Within r²SCAN, CSi7 (Pm) (-4.5% uniaxial strain along [100], other dimensions held) is found to have a mean distance to the nearest neighbour of 2.103 Å, a shortest distance from C to its first shell of neighbours of 1.891 Å and a longest distance from C to its first shell of neighbours of 2.069 Å.

Within PET-MAD-S 1.6 (machine-learned potential), fluorite-type copper dialuminide (No. 225) is found to have a longitudinal speed of sound in a polycrystal of 6.774 km/s, a transverse speed of sound in a polycrystal of 3.973 km/s and an elastic Debye temperature of 521.0 K. As measured, CuAl2 (I4/mcm) has a Debye temperature of 402 K (single crystal, from elastic constants, pulse-echo-overlap elastic constants at 4.2 K).

Within GLLB-SC, NaMgAs (P4/nmm) is found to have a calculated band gap of 2.61 eV.

Within revTPSS, Zn7Mo (No. 225) is found to have a density of states within about 0.2 eV of the Fermi level of 0.288 states/eV per atom.